formula & space group & system & method & remark & result & experimental value \\
\hline
LaAu(010) surface & Cmcm & 22.7 Å slab & PW91 & - & theoretical band gap 0.00 eV & - \\
Co$_{3}$Ga(0001) surface & P6$_{3}$/mmc & 4.0 Å slab & DFT-r2SCAN & doubtful: it includes the strain energy of another functional's geometry & E$_{surf}$ 1.52 J m⁻² & - \\
GaAl2F9 & Cmmm & - & DFT-r2SCAN & - & a-axis lattice constant 5.163 Å; unit-cell parameter b 15.50 Å & - \\
cristobalite-type boron orthophosphate & - & silicon-on-boron substitution (Si$_{\mathrm{B}}$), 1/5 substitution & vdW-DF-cx & doubtful: it includes the strain energy of another functional's geometry & energy of substitution 3.66 eV & - \\
Ga$_{3}$Al$_{2}$P$_{4}$As(11$\bar{2}$0) surface & R3m & 7.9 Å slab & DFT-PBE & - & average nearest-neighbor distance 2.366 Å; separation of the film's two opposite outermost atomic planes 6.673 Å; shortest interatomic distance 2.343 Å & - \\
MgZn$_{3}$O$_{4}$ & Pm & nitrogen-on-oxygen substitution (N$_{\mathrm{O}}$) (site 4 of 4), 25% N substitution & DFT-PBE & doubtful & net magnetic moment of the simulation cell (spin only) 0.184 μ_B; max. atomic spin moment m$_{s}$ 0.097 μ_B & - \\
Ru$_{3}$Ga(0001) surface & P6$_{3}$/mmc & 4.4 Å slab & RPBE & - & magnetic moment per atom 0.00 Bohr magnetons per atom & - \\
B20-type manganese monogermanide(001) surface & - & 9.4 Å slab & DFT-PBE & - & magnetic moment per atom 1.07 Bohr magnetons per atom & - \\
GeC$_{3}$ & P$\bar{4}$m2 & - & DFT-PBEsol & - & a-axis lattice constant 2.837 Å; unit-cell edge length c 4.229 Å & - \\
L10 NiPt & P4/mmm & - & DFT-PBEsol & - & average volume per atom 12.8 A^3/atom & - \\
InGa$_{7}$N$_{8}$ & P3m1 & - & HSE06@PBE & - & theoretical largest gap near E$_{F}$ 2.111 eV; theoretical energy gap between occupied and unoccupied states 2.111 eV & - \\
ZrTiO$_{4}$ (zirconium titanate) & Pmma & (100) face, 3.9 Å slab & r2SCAN0 & - & theoretical band gap 5.67 eV & bulk ZrTiO4 (alloy, Pbcn): band gap = 3.65 eV (diffuse reflectance at room temperature) \\
PbSnBr$_{4}$ & C2/m & freestanding sheet, number of layers: 1 & rev-vdW-DF2 & - & average nearest-neighbor distance 3.021 Å; vertical distance between the top and bottom atoms 3.431 Å; a-axis lattice constant 4.345 Å; unit-cell parameter b 7.527 Å & - \\
Ga$_{3}$AlN$_{4}$ & Pm & manganese-on-aluminum substitution (Mn$_{\mathrm{Al}}$), 1/4 substitution & DFT-PBEsol & - & a-axis lattice constant 5.148 Å; unit-cell parameter b 3.187 Å; unit-cell edge length c 5.465 Å; ⟨d⟩ from the doped site to its 4 NNs 1.961 Å; change in cell volume per atom 0.637 % & - \\
Nb$_{6}$GaGe & Pm$\bar{3}$ & - & MACE-MPA-0 (machine-learned potential) & - & average volume per atom 17.2 A^3/atom & - \\
Li$_{3}$As (trilithium arsenide) & P6/mmm & (11$\bar{2}$0) face, 11.3 Å slab & DFT-PBE & - & average nearest-neighbor distance 2.467 Å; separation of the film's two opposite outermost atomic planes 9.223 Å; shortest interatomic distance 2.401 Å & - \\